Simulation summary

compound & symmetry & system & experiment & theory & remark & result \\
\hline
BeW6O12 & R3 & temperature: 300 & - & r2SCAN & - & phonon thermal conductivity κph in the direction where it is highest, from the Boltzmann equation with r2SCAN at room temperature 19.46 W/(m K); average LTC at room temperature excluding isotope scattering, from r2SCAN Boltzmann transport calculations 17.82 W/(m K); four-phonon contribution to the total scattering rate of heat-carrying phonons at room temperature (BTE, r2SCAN) 2.2 %; MFP below which phonons contribute 50% of κ_lat at room temperature (r²SCAN, BTE) 268.2 nm; r2SCAN phonon thermal conductivity in the a direction at room temperature from Boltzmann transport theory 16.86 W/(m K); lattice contribution to the thermal conductivity along b at room temperature (Boltzmann transport, r2SCAN meta-GGA) 16.86 W/(m K) \\
TaOBr3 (tantalum oxide tribromide) & C2/m, No. 12 & - & - & r2SCAN & without LO-TO splitting & highest-frequency Γ mode without LO–TO splitting 426 cm⁻¹ \\
RhVO4 (rhodium orthovanadate) & Cmcm, No. 63 & temperature: 300, grain: 50 & - & Boltzmann equation in PET-MAD, on a structure that the potential relaxed and DFT didn't & - & mean LTC in 50 nm grains at room temperature from Boltzmann transport calculations using a machine-learned force field 10.27 W/(m K) \\
intermetallic Li2In3Sn3 (01-12) surface & R-3m, No. 166 & - & - & r2SCAN & - & γ_surf 0.53 J/m2 \\
Cs4ZnBeSn2Te8 & Cc & - & - & r²SCAN+rVV10 & - & magnetization M 0.00 Bohr magnetons per atom \\
bismuth titanium oxide Bi2TiO5 & Cmc21, No. 36 & (100) surface & - & r2SCAN & - & γ_surf 0.75 J/m2 \\
MgAlSiBAs4 & I-4 & temperature: 300 & - & Boltzmann equation in r²SCAN & - & avg. lattice thermal conductivity (LTC) at room temperature with the r2SCAN meta-GGA 35.9 W/(m K); minimum over directions of the lattice thermal conductivity κl at room temperature from r2SCAN Boltzmann transport 33.13 W/(m K); κL,max/κL,min at room temperature (r2SCAN, BTE) 1.13; r2SCAN Boltzmann-equation mean phonon linewidth relative to frequency at room temperature 0.39 %; fraction of the phonon thermal conductivity carried by interband tunneling at room temperature (r2SCAN BTE) 0.18 % \\
ZnSnAs2 & P-42c & - & ZnSnAs2 (I-42d): volume 25.04 Å³/atom (diffraction) & r²SCAN+rVV10 & - & mean atomic volume 24.9 Å³ per atom \\
GaAl3Se6 & P1 & - & - & Meep, on r²SCAN with the gap of HSE06 & - & ER of the wire-grid polarizer (WGP) at 193 nm 31.2 dB; transmission of the wire grid at 193 nm 25 % \\
Cr5Ho13Sb6O42 & P-1, No. 2 & - & - & r²SCAN+U & - & E_form -3.06 eV atom⁻¹ \\
CaSiTeO6 & P-6c2, No. 188 & - & - & r2SCAN & - & density ρ 4.52 g/cm3; decomposition energy (negative if stable) 18 meV/atom; cohesive energy 5.19 eV atom⁻¹ \\
NaLi3Be2F8 & Pmma & (013) surface & - & r2SCAN & - & γ_surf 0.38 J/m2 \\